[PBEsol] N₂TiW(112̄0) [P6̄m2, no. 187], 8.5 Å film: mean NN distance = 2.072 Å, slab thickness d between the centres of the outermost atoms = 7.006 Å, separation of the closest pair of atoms = 1.985 Å
[PBEsol] gamma-CuI, point defect V_I⁰, 32-atom cell, Cu-rich: ΔEf = 2.09 eV
[PBEsol] delafossite CuInO2 [R-3m], neutral In vacancy, 28-atom cell: total spin magnetic moment of the cell = 3.001 Bohr magnetons, maximum local spin moment = 0.260 Bohr magnetons
[PW91] GaAl4P5 [Cm], Si substituting for P (site 3 of 5), 1 in 15 (remark: doubtful: it includes the strain energy of another functional's geometry): energy of substitution = 2.45 eV
[TPSS] As₃Ca [C2/m, no. 12]: density of states N(E) averaged over approximately EF ± 0.4 eV = 0.109 states/eV per atom
[HSE06@PBE] wurtzite CdS(112̄0) [P6₃mc, no. 186], 4.2 Å film: electron affinity = 3.62 eV; vs observed: CdS (P63mc): electron affinity = 4.8 eV (single crystal, photoemission)
[PBE] AlMo₆Pt [Pm3̄, no. 200], point defect V_Al⁰, 32-atom cell: density of states N(E) averaged over approximately EF ± 0.4 eV = 0.797 states/eV per atom
[Stillinger-Weber (force field)] CdHgSSe [P3m1, no. 156]: elastic stiffness c44 = 25.76 GPa, isotropic Poisson ratio (VRH) = 0.287, aggregate compressional wave velocity VP = 3.782 km/s, S-wave velocity of the polycrystalline material = 2.066 km/s, ΘD (elastic) = 230.2 K
[r2SCAN+rVV10] MoS₃SeTa [P3m1, no. 156], point defect As_Se, 1 in 4 (remark: doubtful): density of states N(E) averaged over approximately EF ± 0.4 eV = 0.484 states/eV per atom
[MACE-MPA-0 (machine-learned potential)] Hf₂PbSi(100) [Pmn2₁, no. 31], 7.9 Å film: surface energy σ = 1.27 J/m2
[PBE] In2GaN3 [C2/m], neutral Ga vacancy, under +2.25% of biaxial strain in the (10-10) plane ({211} on the underlying cubic axes), 24-atom cell, from the pure elements (remark: doubtful: it includes the strain energy of another functional's geometry): ΔEf = 4.74 eV
[PBEsol] IrV, (110)-cut slab, about 8 Å thick, with Al for the outermost Ir: density of states N(E) averaged over approximately EF ± 0.2 eV = 1.030 states/eV per atom